ordered Mg$_{0.4}$Zn$_{0.6}$S$_{0.8}$Se$_{0.2}$ [R3m]
functional: HSE06
computed direct gap E$_{g}$,dir: 2.924 eV

In2AlGaS6 [Cm]
functional: PBEsol
computed direct gap E$_{g}$,dir: 1.258 eV

CaZnF$_{2}$I$_{2}$ [R$\bar{3}$m]
functional: RPBE
computed direct gap E$_{g}$,dir: 3.209 eV

scandium niobate (ScNbO$_{4}$) [P$\bar{4}$m2], at 5 GPa
functional: GW (G0W0 from PBE)
computed direct gap E$_{g}$,dir: 3.299 eV
lab value: ScNbO4 (monoclinic wolframite-type, P2/c) at ambient pressure: band gap 4.8 eV (powder, UV-vis diffuse reflectance)

KLaTi2O6 [Amm2]
functional: HSE06
computed direct gap E$_{g}$,dir: 3.583 eV

InGaAl4Sb6 [P3m1], +0.8% biaxial strain in the (0001) plane
functional: PBE
remark: doubtful: the gap is so narrow that the bands may be crossed or inverted
computed direct gap E$_{g}$,dir: 0.112 eV

LaAlO3 [R3m]
functional: HSE06@PBE
computed direct gap E$_{g}$,dir: 5.188 eV
lab value: LaAlO3 (R-3c): band gap 5.6 eV (single crystal, optical measurement)

BrF3 [Cmc21], +2% uniaxial strain along [001]
functional: HSE06@PBE
computed direct gap E$_{g}$,dir: 4.266 eV

Sr2ScNbO6 [Amm2], +3% biaxial strain in the (010) plane, other dimensions held
functional: revPBE
computed direct gap E$_{g}$,dir: 2.245 eV

W2SeTe3 [P3m1], +2.4% uniaxial strain along [11-20]
functional: AM05
computed direct gap E$_{g}$,dir: 0.747 eV

InB$_{2}$N$_{2}$Sb [Cm], at 6 GPa
functional: PBEsol
remark: doubtful: the gap is so narrow that the bands may be crossed or inverted
computed direct gap E$_{g}$,dir: 0.563 eV

ordered Sn$_{0.5}$Ge$_{0.5}$Sb$_{2}$Te$_{4}$, 2D sheet
functional: PBEsol
computed direct gap E$_{g}$,dir: 0.783 eV

HfSn$_{2}$SiO$_{8}$ [Cmm2], uniaxial [010] strain of -1.5%
functional: HSE06@PBE
computed direct gap E$_{g}$,dir: 3.856 eV

B$_{3}$V$_{3}$N$_{8}$ [P$\bar{6}$]
functional: LAK
computed direct gap E$_{g}$,dir: 0.689 eV

Cd4SiS6 [Cc]
functional: vdW-DF-cx
computed direct gap E$_{g}$,dir: 1.488 eV
lab value: band gap 2.75 eV (monoclinic)

germanium monosulfide (GeS), 2D sheet
functional: HSE06@PBE
computed direct gap E$_{g}$,dir: 1.724 eV

LiBeAs [P4/nmm]
functional: HSE06@PBE
computed direct gap E$_{g}$,dir: 1.950 eV

chalcopyrite zinc tin phosphide
functional: PBEsol
computed direct gap E$_{g}$,dir: 0.811 eV
lab value: band gap 1.45 eV (chalcopyrite, 300 K, direct, undoped)

ordered GaP$_{0.5}$As$_{0.25}$Sb$_{0.25}$ [Pmm2]
functional: r²SCAN0
computed direct gap E$_{g}$,dir: 1.975 eV

wurtzite boron phosphide [P6$_{3}$mc], uniaxial [11$\bar{2}$0] strain of +1.5%
functional: HSE06
computed direct gap E$_{g}$,dir: 3.431 eV
lab value: BP (F-43m): smallest direct gap 4.25 eV (film, photo- and electroreflectance)

Cd$_{2}$TiSnO$_{6}$ [R3], biaxial ε$_{∥}$ = +2%, (0001) plane
functional: HSE06
computed direct gap E$_{g}$,dir: 3.741 eV

SnSSe [P63mc], +1.5% biaxial strain in the (0001) plane
functional: GW (G0W0 from PBE)
computed direct gap E$_{g}$,dir: 1.462 eV

Sc$_{3}$InO$_{6}$ [R3], -3.6% strain along [0001], no Poisson relaxation
functional: PBE
computed direct gap E$_{g}$,dir: 3.829 eV

valentinite (diantimony trioxide), biaxial ε$_{∥}$ = +1%, (010) plane
functional: HSEsol
computed direct gap E$_{g}$,dir: 2.960 eV
lab value: unstrained Sb2O3 (Pccn): band gap 3.32 eV (powder, UV-Vis diffuse reflectance)